## Na3AgI4 (P-43m)
DFT-PBEsol results
atomic volume: 41.1 Å^3/atom

## NaCl-type GdS(110) surface, d_slab = 5.9 Å
DFT-r2SCAN results
remark: not the ground state
vacuum work function: 3.18 eV

## NbMo3CN3 (P3m1), Se_N (site 2 of 3), 1-in-12 replacement
DFT-PBEsol results
energy of substitution: 3.93 eV

## PbMgO2(100) surface (P4/nmm), d_slab = 9.6 Å
DFT-HSE06 results
theoretical smallest direct gap: 2.319 eV

## RuPb2(100) surface (P42/mnm), d_slab = 10.1 Å
PW91 results
remark: doubtful: it includes the strain energy of another functional's geometry
surface energy σ: 0.89 J/m^2

## Sc3In2AlN6 (P4mm), neutral V_In (site 2 of 2), 48 atoms/cell
DFT-r2SCAN results
average outward movement of the atoms coordinating the defect site: 0.041 Å
maximum host-atom displacement: 0.136 Å

## ScPb2NbO6 (Amm2)
DFT (LDA) results
theoretical max. energy gap near E_F: 2.515 eV
theoretical ε(lowest unoccupied) − ε(highest occupied): 2.515 eV
lab value: ScPb2NbO6 (alloy, Pm-3m): band gap = 3.2 eV (optical absorption edge)

## WMoSe2Te2 (P3m1), Br_Se (next to 3 W), 1-in-8 replacement
PBE+D3(BJ) results
energy of substitution: 1.10 eV

## MgZnO2 (R-3m)
HSE06@PBE results
theoretical smallest direct gap: 4.853 eV
lab value: MgZnO2 (alloy, P63mc): band gap = 4.5 eV (film)

## alpha-GeSe (Pnma), 2D sheet, number of layers: 1
rev-vdW-DF2 results
theoretical band-gap energy: 1.13 eV
lab value: GeSe (Pnma): band gap = 1.26 eV (nanostructure, 4 layers, diffuse reflectance)

## monoclinic InSe (C2/m), sheet, 1 layer
r²SCAN+D3(BJ) results
effective mass of electrons: 0.32 m₀

## Ga2NP (Pmn21), (100) surface, 7.0 Å film
DFT-r2SCAN results
valence band maximum below the vacuum level: 5.84 eV

## Li2MnO2F(010) surface (Cc), d_slab = 13.1 Å
DFT-PBEsol results
largest on-site spin moment: 2.985 μ_B

## PtPdSi (C2/m), (010) surface, 5.9 Å film
DFT-PBEsol results
avg. NN distance r_NN: 2.404 Å
slab thickness d between the centres of the outermost atoms: 3.917 Å
min. internuclear distance: 2.395 Å

## SnPtS2Se2 (Pm), sheet, 3 layers
DFT (LDA) results
remark: doubtful
valence band maximum below the vacuum level: 6.14 eV

## CaAgNiP2 (I-4m2)
MACE-MPA-0 (machine-learned potential) results
atomic volume: 16.7 Å^3/atom

## In3Ga2AlN6 (Cm), C_N (next to 3 Ga and 1 In), 1-in-18 replacement
SevenNet-l3i5 (machine-learned potential) results
energy of substitution: 2.56 eV

## Zr3TiN4 (Pm-3m), neutral V_Ti, 32 atoms per supercell, pure elements as reference
DFT-r2SCAN results
formation enthalpy: 1.88 eV

## CdZnTe2 (P3m1), (11-20) surface, 8.8 Å film
GLLB-SC results
theoretical band-gap energy: 2.96 eV

## B20 RhGe (P213), (001) surface, 9.7 Å film
DFT-PBE results
remark: doubtful: it includes the strain energy of another functional's geometry
surface energy σ: 1.02 J/m^2

## ScZnAlO4(11-20) surface (R3m), d_slab = 6.4 Å
DFT (LDA) results
valence band maximum below the vacuum level: 6.37 eV

## beta-GaN(110) surface, d_slab = 8.0 Å
PET-OMat-S (machine-learned potential) results
surface energy σ: 1.75 J/m^2

## HfTiN2 (P-6m2), neutral V_N, 36 atoms/cell
DFT-PBEsol results
density of states within about 0.4 eV of the Fermi energy: 0.311 states/eV per atom

## AuAg (R-3m)
optB86b-vdW results
density of states within about 0.4 eV of the Fermi energy: 0.277 states/eV per atom

## NiAl(10-10) surface (R-3m), d_slab = 5.5 Å
DFT-PBE results
avg. NN distance r_NN: 2.416 Å
slab thickness d between the centres of the outermost atoms: 4.764 Å
min. internuclear distance: 2.360 Å

## SiC3O8 (C2)
DFT-PBEsol results
effective mass of electrons: 2.66 m₀

## Hf2ZrTiO8 (C2/m)
DFT-PBE results
unit cell dimension a: 9.600 Å
b-axis lattice constant: 6.356 Å
c-axis length: 4.825 Å

## TlF-I, 2D sheet, number of layers: 1
HSE06@PBE results
theoretical band-gap energy: 4.56 eV

## scheelite LaNbO4(001) surface, d_slab = 11.5 Å
optB88-vdW results
remark: doubtful: it includes the strain energy of another functional's geometry
surface energy σ: 0.95 J/m^2

## CsAuO(100) surface (Cmcm), d_slab = 5.8 Å
DFT-PBE results
valence band maximum below the vacuum level: 2.65 eV

## Y6Sc4InGaN12 (C2/m)
DFT-r2SCAN results
direction-averaged hole mass m_h (harmonic mean): 0.461 m₀

## SiGe (Pmma), neutral Si_Ge, 32 atoms/cell
DFT-PBEsol results
average outward movement of the atoms coordinating the defect site: -0.039 Å
maximum host-atom displacement: 0.040 Å